{"formula": "C", "sg": "Fd-3m", "lab value": "Vickers hardness = 7000 kgf/mm² (diamond), longitudinal speed of sound = 17.5 km/s (diamond), transverse speed of sound = 12.8 km/s (diamond), Debye temperature = 1860 K (diamond)", "xc": "GFN1-xTB (tight binding)", "Vickers hardness HV from an empirical formula [GPa]": 76.75, "isotropic aggregate VP [km/s]": 18.36, "transverse acoustic velocity vT in polycrystalline form [km/s]": 11.91, "Debye temperature ΘD from the average sound velocity [K]": 2195}
{"formula": "zinc blende InSb", "lab value": "Vickers hardness = 220 kgf/mm² (sphalerite, square pyramid, H50), longitudinal speed of sound = 3.59 km/s (293 K), transverse speed of sound = 1.91 km/s (293 K), Debye temperature = 208 K (zincblende, from elastic constants, referred to 0 K)", "xc": "DFT (PBEsol)", "Vickers hardness HV from an empirical formula [GPa]": 2.994, "isotropic aggregate VP [km/s]": 3.496, "transverse acoustic velocity vT in polycrystalline form [km/s]": 1.871, "Debye temperature ΘD from the average sound velocity [K]": 190.8}
{"formula": "beta-SiC", "lab value": "microindentation hardness = 25.5 GPa (β), Debye temperature = 1200 K (3C, 300 K); SiC (phase not stated): transverse speed of sound = 7.57 km/s (typical polycrystalline ceramic, density 3.16 g/cm3)", "xc": "r2SCAN meta-GGA", "Vickers hardness HV from an empirical formula [GPa]": 30.88, "transverse acoustic velocity vT in polycrystalline form [km/s]": 7.965, "Debye temperature ΘD from the average sound velocity [K]": 1196}
{"formula": "ordered GaSb₀.₂₅As₀.₇₅", "sg": "P4̄3m", "xc": "GFN1-xTB (tight binding)", "Vickers hardness HV from an empirical formula [GPa]": 3.806, "isotropic aggregate VP [km/s]": 4.205, "transverse acoustic velocity vT in polycrystalline form [km/s]": 2.218, "Debye temperature ΘD from the average sound velocity [K]": 251.4}
{"formula": "zinc-blende GaAs", "sg": "F-43m", "lab value": "Knoop hardness = 7.5 GPa, longitudinal speed of sound = 5.24 km/s, transverse speed of sound = 3.35 km/s (single crystal, 300 K, piezoelectrically active shear mode), Debye temperature = 345 K (calorimetric, low-temperature T^3 limit of the heat capacity)", "xc": "PET-OMAD-S (machine-learned potential)", "Vickers hardness HV from an empirical formula [GPa]": 5.653, "isotropic aggregate VP [km/s]": 4.634, "transverse acoustic velocity vT in polycrystalline form [km/s]": 2.661, "Debye temperature ΘD from the average sound velocity [K]": 310.7}
{"formula": "α-Sn", "sg": "Fd-3m", "lab value": "Debye temperature = 210 K (gray); Sn (I41/amd): Vickers hardness = 7.2 kgf/mm² (polycrystal, 99.8% Sn, cast), transverse speed of sound = 1594 m/s (293 K); Sn (phase not stated): longitudinal speed of sound = 3.32 km/s (plate (bulk) velocity)", "xc": "MACE-MPA-0 (machine-learned potential)", "Vickers hardness HV from an empirical formula [GPa]": 1.617, "isotropic aggregate VP [km/s]": 3.027, "transverse acoustic velocity vT in polycrystalline form [km/s]": 1.395, "Debye temperature ΘD from the average sound velocity [K]": 141.9}
{"formula": "diamond-cubic Ge", "sg": "Fd-3m", "lab value": "Vickers hardness = 7.5 GPa (single crystal, 300 K), longitudinal speed of sound = 5400 m/s, transverse speed of sound = 3.18 km/s (298 K, quasi-isotropic), Debye temperature = 374 K (diamond, 300 K)", "xc": "DFT-LDA", "Vickers hardness HV from an empirical formula [GPa]": 7.317, "isotropic aggregate VP [km/s]": 5.051, "transverse acoustic velocity vT in polycrystalline form [km/s]": 3.015, "Debye temperature ΘD from the average sound velocity [K]": 351.3}
{"formula": "GaSb-I", "lab value": "Knoop hardness = 450 kgf/mm² (25 g load, orientation-dependent), longitudinal speed of sound = 4.3 km/s, transverse speed of sound = 2.52 km/s, Debye temperature = 269 K", "xc": "DFT (PBE)", "remark": "doubtful", "Vickers hardness HV from an empirical formula [GPa]": 4.158, "isotropic aggregate VP [km/s]": 3.925, "transverse acoustic velocity vT in polycrystalline form [km/s]": 2.282, "Debye temperature ΘD from the average sound velocity [K]": 242.4}
{"formula": "diamond cubic Si", "sg": "Fd3̄m", "lab value": "microindentation hardness = 11.28 GPa, longitudinal speed of sound = 8.97 km/s, transverse speed of sound = 5.41 km/s, Debye temperature = 645 K (single crystal, 280 K)", "xc": "CHGNet 0.3.0 (machine-learned potential)", "Vickers hardness HV from an empirical formula [GPa]": 6.336, "isotropic aggregate VP [km/s]": 7.413, "transverse acoustic velocity vT in polycrystalline form [km/s]": 4.280, "Debye temperature ΘD from the average sound velocity [K]": 518.1}